Simulation summary

According to DFT-r2SCAN, Zr2MoRh3 (R-3m) (remark: doubtful: it includes the strain energy of another functional's geometry) has a formation enthalpy of -0.57 eV atom⁻¹.

According to vdW-DF-cx, titanium orthosilicate (TiSiO₄) (Pmma) (biaxial ε∥ = +1.5%, (001) plane) has a CBM effective mass of 1.30 m_0.

According to rVV10, alpha-BeCl2 (Ibam) (+1.2% biaxial strain in the (001) plane) has a theoretical E_gap of 6.18 eV.

According to rev-vdW-DF2, WTiMo2Te8 (Pm) has an atomic volume of 26.4 A^3/atom.

At the AM05 level, Zn₂HfSnO₆ (R3) shows a CBM effective mass of 0.28 m_0.

At the PET-OMat-S (machine-learned potential) level, Li₃Co₂NiO₆ (C2/m) (biaxial ε∥ = +1.6%, (001) plane) shows an atomic volume of 8.5 A^3/atom.

At the DFT-PBEsol level, MoGa₄ (Immm) (in the CrGa₄ lattice) shows a net magnetic moment μ of 0.10 μ_B/atom.

According to DFT-PBE, InBNP (R3m) (remark: without LO-TO splitting) has a highest phonon wavenumber at q = 0 (without LO–TO splitting) of 933 cm^-1.

According to DFT-HSE06, B3 aluminium phosphide has a theoretical direct gap Eg,dir of 4.434 eV. In experiments on it, the smallest direct gap is 3.62 eV (zincblende, 300 K, excitonic gap, photoluminescence).

At the RPBE level, CuSnO₂ (P4mm) (remark: doubtful: it includes the strain energy of another functional's geometry) shows a formation enthalpy of -0.72 eV atom⁻¹.

At the MACE-MPA-0 (machine-learned potential) level, NbTa (P4/mmm) (on the lattice of HfTa) (remark: without LO-TO splitting) shows a highest phonon wavenumber at q = 0 (without LO–TO splitting) of 128 cm^-1.

At the revPBE+D3 level, RbLuSe₂ (R-3m) (shear strain of +4.5% between the [11-20] and [1-100] directions) (remark: without LO-TO splitting) shows a highest phonon wavenumber at q = 0 (without LO–TO splitting) of 177 cm^-1.

According to PET-MAD-S 1.6 (machine-learned potential), Mg3B2O6 (Pnnm) (-1.5% biaxial strain in the (010) plane) has an atomic volume of 9.1 A^3/atom. Experiment gives unstrained Mg3B2O6 (Pnnm) a volume of 9.29 Å³/atom (diffraction).

At the MACE-MPA-0 (machine-learned potential) level, GaAl₂As₃ (I-4m2) (+2% biaxial strain in (001), no Poisson relaxation) shows a strain energy per atom of 9.284 meV atom⁻¹ and a half-trace of the in-plane stress tensor (compression negative) of 2.988 GPa.

At the revPBE level, PdInSn2 (P-3m1) shows a near-Fermi-level density of states (DOS, window half-width ≈ 0.2 eV) of 0.403 states/eV per atom and a Fermi velocity averaged over the Fermi surface of 7.397 10⁵ m/s.

According to revTPSS, TaRu (P4/mmm) (biaxial ε∥ = +2%, (110) plane) has a near-Fermi-level density of states (DOS, window half-width ≈ 0.2 eV) of 0.987 states/eV per atom, a Fermi velocity averaged over the Fermi surface of 4.998 10⁵ m/s, a strain energy per atom of 11.32 meV atom⁻¹ and a half-trace of the in-plane stress tensor (compression negative) of 5.862 GPa.

At the DFT-HSE06 level, CuAu-ordered AlInAs2 (P-4m2) (+0.8% uniaxial strain along [110]) shows a theoretical E_gap of 1.36 eV.

According to DFT-r2SCAN, platinum (Pt) (Fm-3m) has a crystallographic density Dx of 21.18 g/cc, a mean distance to the closest neighbouring atom of 2.786 Å, a unit-cell edge length a of 3.940 Å and a mean distance d_avg of the 12 nearest atoms from the Pt site of 2.786 Å. As measured, it has a density of 21.5 g/cm³ (native platinum) and a = 3.92 Å (fcc).

At the PBE+D3(BJ) level, ordered Sn₀.₅Si₀.₅O₂ (F222) (biaxial ε∥ = -2%, (001) plane) shows a theoretical E_gap of 2.46 eV.

According to HSE06@PBE, Y₂HfGeO₇ (Cm) (uniaxial strain ε = -0.8% along [010]) has a theoretical direct gap Eg,dir of 6.118 eV.

At the DFT (LDA) level, NbMoN2 (Pmm2) shows a near-Fermi-level density of states (DOS, window half-width ≈ 0.2 eV) of 0.382 states/eV per atom and a Fermi velocity averaged over the Fermi surface of 4.675 10⁵ m/s.

At the DFT-PBEsol level, IrNi3Si4 (Cc) (-0.8% uniaxial strain along [001]) shows a near-Fermi-level density of states (DOS, window half-width ≈ 0.4 eV) of 0.264 states/eV per atom, a strain energy per atom of 0.625 meV atom⁻¹ and a uniaxial stress (tension positive) of -2.059 GPa.

According to PW91, ordered Ga₀.₅Al₀.₅As₀.₅Sb₀.₅ (P3m1) (remark: doubtful) has an elastic constant C44 of 26.09 GPa, a VRH Poisson's ratio of 0.266, an empirical Vickers hardness estimate of 4.407 GPa, a longitudinal wave speed cL in a polycrystal of 4.504 km s⁻¹, a S-wave velocity of the polycrystalline material of 2.544 km s⁻¹ and a Debye characteristic temperature from elastic data of 280.8 K.

At the DFT-r2SCAN level, W₃Si (P4₂/nbc) shows a near-Fermi-level density of states (DOS, window half-width ≈ 0.4 eV) of 0.495 states/eV per atom.